Computed values

1. I6InK2Y [R3, rhombohedral]: PBEsol hole mass (harmonic mean over directions) 0.952 m_e
2. C23H25NO4 [P-1, triclinic], at p = 2 GPa: HSE06+D3(BJ) (remark: doubtful: the cell isn't fully relaxed) volume 8.2 Å³ per atom [experiment: C23H25NO4 (P-1) at ambient pressure: volume = 9.66 Å³/atom (173 K, diffraction)]
3. B4Cr2InV [Pmmm, orthorhombic]: r²SCAN volume 9.6 Å³ per atom
4. ReS3SeSn [C2/m, monoclinic]: rev-vdW-DF2 density of states within about 0.4 eV of the Fermi level 0.307 states/eV per atom
5. Cu4Ga4La3 [I-43m, cubic]: r²SCAN density of states within about 0.4 eV of the Fermi level 0.440 states/eV per atom
6. CoCu3 [Cmcm, orthorhombic], ↑↑↓↓ spin order: PBEsol density of states within about 0.4 eV of the Fermi level 0.930 states/eV per atom, largest spin moment on one atom 1.284 μB, energy relative to the parallel start 118.5 meV per Co atom
7. S2SeTeZn4 [P3m1, trigonal], uniaxial strain ∥ [0001]: -1%: HSE06@PBE theoretical band gap 1.18 eV
8. ClHSZr [R3m, rhombohedral]: HSE06+D3(BJ) energy of formation -1.57 eV per atom
9. SSeSn2, 2D sheet: SCAN hole mass (harmonic mean over directions) 0.151 m_e
10. Al6AsP5 [Cm, monoclinic]: LAK hole mass (harmonic mean over directions) 0.372 m_e
11. MgCd2Zn2O5 [C2221]: MACE-MPA-0 (machine-learned potential) shear modulus (Hill average) 29.87 GPa, Young's modulus (Hill average) 81.97 GPa, highest zone-centre vibration of the computed cell 543.8 cm⁻¹, energy relative to the I-4m2 order -6.108 meV/atom, Poisson's ratio (Hill average) 0.372, longitudinal speed of sound in a polycrystal 5.195 km/s
12. CGaZr2 [P63/mmc, hexagonal]: LDA (remark: doubtful: it includes the strain energy of another functional's geometry) energy of formation -0.80 eV per atom